Computed values

Q: What does DFT-PBE give for MgCd4STe4 in Cm?
A: The mean electron effective mass is 0.09 m_e.

Task: estimate the DFT-PBEsol result for a neutral missing phosphorus atom (v_P) (site 4 of 4) in Cu4SnP10 in R3m (vs. pure elements, 30 atoms/cell).
Answer: formation energy 2.14 eV

Task: estimate the PET-MAD-S 1.6 (machine-learned potential) result for TaTe4 in P4/mcc.
Answer: volume 30.3 Å³/atom
Measurements on TaTe4 (P4cc) find a volume of 28.89 Å³/atom (diffraction).

Task: estimate the DFT-PBEsol result for L10 CoNi in P4/mmm.
Answer: lattice constant a 2.424 Å, lattice constant c 3.530 Å, density 9.412 g/cm³, mean distance to the nearest neighbour 2.424 Å and shortest distance between two atoms 2.424 Å

Q: What does DFT-PBEsol give for a neutral Ti vacancy in a sheet of TiZrPTe2 (35-atom cell, from the pure elements)?
A: The formation energy is 4.04 eV.

Task: estimate the MACE-MPA-0 (machine-learned potential) result for the (001) surface of wolframite-type MnMoO4 in P2/c (5.0 Å film) (remark: not the ground state).
Answer: surface energy 0.59 J/m2

Task: estimate the EAM (force field) result for the (111) surface of Al3Ag in Pm-3m (film 7.0 angstroms in thickness).
Answer: surface energy 0.95 J/m2

Q: What does rSCAN give for a sheet of rhombohedral graphite (C) in R-3m (2 layers)?
A: The work function is 4.42 eV.
In experiments on C (graphene monolayer, P63/mmc), the work function is 4.65 eV (monolayer, ultraviolet photoemission spectroscopy).

Q: What does RPBE give for a neutral O vacancy in a sheet of H2MnO2 (35-atom cell) (remark: not the ground state; doubtful)?
A: The electron affinity is 1.02 eV.

Q: What does DFT-PBEsol give for Sc3CdAg2Sn3 in Amm2?
A: The formation energy is -0.48 eV/atom.

Task: estimate the r2SCAN+rVV10 result for a sheet of BiSb3SeTe5 in Cm (3 layers) (remark: doubtful).
Answer: ionization energy 4.55 eV

Task: estimate the DFT-HSE06 result for the (11-20) surface of 2H-AgCoO2 in P6_3/mmc (film 7.1 angstroms in thickness).
Answer: electron affinity 3.89 eV

Q: What does DFT-r2SCAN give for aluminum on the silicon site (Al_Si) in 3C-SiC in F-43m (1 in every 16 substituted) (remark: doubtful)?
A: The net spin moment of the cell is 0.254 μB and the largest spin moment on one atom is 0.016 μB.

Q: What does rev-vdW-DF2 give for VSe2 in P-3m1 (remark: not the ground state)?
A: The net magnetic moment is 0.09 μB/atom.

Task: estimate the DFT-PBEsol result for the (001) surface of MgO in Fm-3m (10.5 Å film).
Answer: ionization energy 5.27 eV
Experimentally, MgO (Fm-3m) has an ionisation energy of 6.7 eV (MIES).

Q: What does DFT-PBE give for the (10-10) surface of Hf2ZrCN2 in P-3m1 (film 11.2 angstroms in thickness)?
A: The density of states within about 0.2 eV of the Fermi level is 0.275 states/eV per atom.